{"formula": "AlTl2AgF6", "sg": "Fm-3m", "xc": "HSE06", "computed Eg^dir [eV]": 5.024}
{"formula": "InCsS2", "sg": "I-4m2", "xc": "WC", "remark": "without LO-TO splitting", "highest Γ-point phonon frequency [cm⁻¹]": 290}
{"formula": "Zn6S5Te", "sg": "Cm", "case": "+2% [010] uniaxial strain", "xc": "r2SCAN", "remark": "without LO-TO splitting", "highest Γ-point phonon frequency [cm⁻¹]": 335}
{"formula": "AlCuMn", "sg": "P4/nmm", "xc": "MACE-MPA-0 (machine-learned potential)", "compression modulus [GPa]": 153}
{"formula": "PtMo3Nb2Ta2", "sg": "Pmmm", "xc": "r2SCAN", "computed E_gap [eV]": 0.00}
{"formula": "Sr2TaNO3", "sg": "Cmcm", "case": "-3.6% biaxial strain in the (010) plane", "xc": "r2SCAN", "minimum optical phonon frequency ω_min at the Γ point (imaginary modes negative) [cm⁻¹]": 23.78}
{"formula": "GaCu7", "sg": "Fm-3m", "xc": "PET-OMat-S (machine-learned potential)", "longitudinal sound speed in the polycrystalline material [km/s]": 4.699, "transverse acoustic velocity vT in polycrystalline form [km/s]": 2.267, "elastic-constant Debye temperature TD [K]": 329.7}
{"formula": "BiSbSTe2", "sg": "Cm", "case": "-1% [010] uniaxial strain", "xc": "RS-DDH", "computed Eg^dir [eV]": 0.656}
{"formula": "TaMoRhPt", "sg": "Pmmm", "xc": "HSE12", "density of electronic states g(E) within roughly 0.2 eV on either side of the Fermi level [states/eV per atom]": 0.278, "mean Fermi velocity ⟨vF⟩ [10⁵ m/s]": 10.03}
{"formula": "Zr3MgN", "sg": "Pmmm", "case": "(100) in-plane biaxial strain of -3.6%, no out-of-plane cell relaxation", "xc": "PET-OMAD-S (machine-learned potential)", "minimum optical phonon frequency ω_min at the Γ point (imaginary modes negative) [cm⁻¹]": 145.9}
{"formula": "BiSbTe2Br2", "sg": "Pm", "xc": "vdW-DF3-opt2", "mean atomic volume [Å³ per atom]": 34.7}
{"formula": "CoCr2", "sg": "Fd-3m", "xc": "LDA", "remark": "doubtful: the average over energy may be far from the value at the Fermi level itself, and can even change the other way", "density of electronic states g(E) within roughly 0.2 eV on either side of the Fermi level [states/eV per atom]": 1.057}
{"formula": "Zr3Ti3Ge2As", "sg": "P-62m", "case": "+2% biaxial strain in the (0001) plane", "xc": "r2SCAN", "unit cell dimension a [angstrom]": 7.182, "c [angstrom]": 3.687, "mass per unit volume [g/cm^3]": 6.426, "⟨dNN⟩ [angstrom]": 2.708, "minimum first-shell distance around Ge [angstrom]": 2.737, "maximum distance from Ge to its first-shell neighbors [angstrom]": 2.860}
{"formula": "PbSr3Se4", "sg": "P4/mmm", "case": "(001)-plane biaxial strain: +0.5%", "xc": "r2SCAN", "unit cell dimension a [angstrom]": 4.440, "c [angstrom]": 12.51, "mass per unit volume [g/cm^3]": 5.295, "⟨dNN⟩ [angstrom]": 3.116, "minimum first-shell distance around Sr [angstrom]": 3.100, "maximum distance from Sr to its first-shell neighbors [angstrom]": 3.152}
{"formula": "ScSbO4", "sg": "Cmmm", "case": "-1.6% [010] uniaxial strain", "xc": "PBEsol", "mean atomic volume [Å³ per atom]": 11.8}
{"formula": "Ti4IrCu", "sg": "P4/mmm", "xc": "HSE06", "ΔEf [eV atom⁻¹]": -0.47}
{"formula": "Ba2InSi3", "sg": "Cm", "xc": "r2SCAN", "computed E_gap [eV]": 0.00}
{"formula": "Co4FeGe3", "sg": "P4/mmm", "xc": "HSE06", "remark": "without LO-TO splitting", "highest Γ-point phonon frequency [cm⁻¹]": 291}
{"formula": "MgAu2SnSSe3", "sg": "Cm", "xc": "PBEsol", "minimum optical phonon frequency ω_min at the Γ point (imaginary modes negative) [cm⁻¹]": -33.54}
{"formula": "Mg3CaC8", "sg": "Immm", "xc": "AM05", "CBM effective mass [mₑ]": 0.46}
{"formula": "Ba4SbTe2I", "sg": "I4/mmm", "xc": "r2SCAN", "computed Eg^dir [eV]": 0.981}
{"formula": "Sn2PbZnP3Sb", "sg": "P1", "xc": "HSE06", "computed E_gap [eV]": 0.46}
{"formula": "epsilon-SnCu3", "sg": "Pmmn", "case": "(010)-plane biaxial strain: -3.6%", "xc": "MACE-MPA-0 (machine-learned potential)", "mean atomic volume [Å³ per atom]": 14.1, "experiment": "unstrained SnCu3 (Pmmn): volume = 14.05 Å³/atom (diffraction)"}
{"formula": "Sn2Zn2SSe3", "sg": "R3m", "xc": "r2SCAN+rVV10", "ΔEf [eV atom⁻¹]": -0.52}
{"formula": "Cu2ZnI4", "sg": "I-42m", "case": "-1% uniaxial strain along [100]", "xc": "PET-MAD-S 1.6 (machine-learned potential)", "mean atomic volume [Å³ per atom]": 30.9}
{"formula": "Ni2CuAl", "sg": "Fmmm", "xc": "HISS", "density of electronic states g(E) within roughly 0.4 eV on either side of the Fermi level [states/eV per atom]": 0.216}
{"formula": "SrTlClBr2", "sg": "P21/m", "xc": "r2SCAN", "mean electronic dielectric constant ε∞": 3.299, "directionally averaged long-wavelength refractive index": 1.816}
{"formula": "AlGaIn2Ca", "sg": "I-4m2", "xc": "PBEsol+D3(BJ)", "ΔEf [eV atom⁻¹]": -0.21}
{"formula": "Ca3Sb2S4Te2", "sg": "R-3m", "xc": "r2SCAN+D3(BJ)", "unit cell dimension a [angstrom]": 4.076, "c [angstrom]": 59.91, "mass per unit volume [g/cm^3]": 4.318, "⟨dNN⟩ [angstrom]": 2.879, "minimum first-shell distance around Ca [angstrom]": 2.837, "maximum distance from Ca to its first-shell neighbors [angstrom]": 2.853}
{"formula": "Mg2SrN2", "sg": "P-3m1", "case": "(0001) in-plane biaxial strain of +2%, no out-of-plane cell relaxation", "xc": "HSE06", "computed Eg^dir [eV]": 2.635}
{"formula": "SrPbSeO6", "sg": "P312", "xc": "optB86b-vdW", "mean atomic volume [Å³ per atom]": 14.5}
{"formula": "TiAl", "sg": "Fd-3m", "xc": "r2SCAN", "remark": "doubtful: two programs disagree under PBEsol", "maximum atom-resolved spin moment [μ_B]": 1.235}